Computed values

Calculations on the (010) facet of CdBiO$_2$Br in #11 (thickness t = 6.3 Å) with hybrid DFT (HSE06) yield an ionization energy of 6.67 eV.
Calculations on a sheet of InGaS2 in P3m1 (1 layer) with DFT (r2SCAN) (remark: doubtful) yield an ionization energy of 6.83 eV.
Calculations on diamond cubic Si with HSE06@PBE yield a calculated band gap of 1.15 eV. In the lab, it shows a band gap of 1.1 eV (diamond cubic).
Calculations on ordered In$_{0.2}$Ga$_{0.8}$P$_{0.6}$As$_{0.4}$ in #160 with MACE-MPA-0+D3(BJ) (machine-learned potential) yield a shear modulus (Hill average) of 35.20 GPa, a Young's modulus (Hill average) of 91.48 GPa, an elastic constant C11 of 128.7 GPa, an elastic constant C12 of 51.40 GPa, an elastic constant C13 of 45.30 GPa and an elastic constant C33 of 143.4 GPa.
With DFT-PBE, we obtain for the (001) facet of ordered Ge$_{0.5}$Si$_{0.5}$O$_2$ in #13 (thickness t = 9.3 Å) an ionization energy of 7.44 eV.
With RPBE, we obtain for Y substituting for Zn in wurtzite ZnO in P63mc (1 in 18) a calculated widest gap near the Fermi level of 1.234 eV and a calculated gap between filled and empty levels of 0.000 eV. As measured, undoped ZnO (hexagonal, P63mc) has a band gap of 3.3 eV.
Calculations on a neutral oxygen vacancy ($\mathrm{V_{O}}$) in wurtzite MgO in #186 (supercell of 36 atoms, under magnesium-rich conditions) with DFT-PBE (remark: doubtful: it includes the strain energy of another functional's geometry) yield a defect formation energy of 0.86 eV.
Calculations on MgScGe$_2$ in #38 with DFT-PBEsol yield a density of states within about 0.2 eV of the Fermi level of 0.453 states/eV per atom and a mean Fermi velocity of 4.372 10⁵ m/s.
Calculations on neutral antisite indium on the aluminum sublattice ($\mathrm{In_{Al}}$) in ordered In$_{0.5}$Al$_{0.5}$N in #156 (36-atom cell, μ$_i$ = μ$_i$(pure element)) with DFT-PBEsol yield a defect formation energy of 2.54 eV.
Calculations on an ultrathin sheet of ZrSn$_2$S$_6$ in #12 (layer number N = 1) with r2SCAN+D3(BJ) yield a mean distance to the nearest neighbour of 2.561 Å, a height between the outermost atoms of 2.950 Å, a lattice constant a of 3.659 Å and a lattice constant b of 19.13 Å.
Calculations on an ultrathin sheet of WSSe in #164 (2-layer slab) with WC yield an electron affinity of 4.32 eV.
Calculations on a neutral iron vacancy ($\mathrm{V_{Fe}}$) in FeAs$_2$ in #58 (supercell of 24 atoms, under arsenic-rich conditions) with PET-OMat-S (machine-learned potential) yield a defect formation energy of 1.25 eV.
With DFT-PBE, we obtain for vanadium replacing titanium in a sheet of TiS$_2$ (1/12 substitution) (remark: doubtful: the moment doesn't fit the electron count, so bands are partly filled on this k-mesh) a net spin moment of the cell of 1.26 μB and a largest spin moment on one atom of 0.984 μB.
With DFT (LDA), we obtain for Li4ZrTiO6 in C2 (remark: doubtful) a hole mass (harmonic mean over directions) of 1.354 m_e.
Calculations on Cs2Au2Br3Cl3 in Fmm2 with DFT-PBE yield an energy of formation of -1.04 eV/atom.
With DFT-PBEsol, we obtain for the (11$\bar{2}$0) facet of RhCo in #187 (thickness t = 7.9 Å) a density of states within about 0.2 eV of the Fermi level of 1.523 states/eV per atom, a spin polarisation near the Fermi level of -25.95 % and a largest spin moment on one atom of 1.994 μB.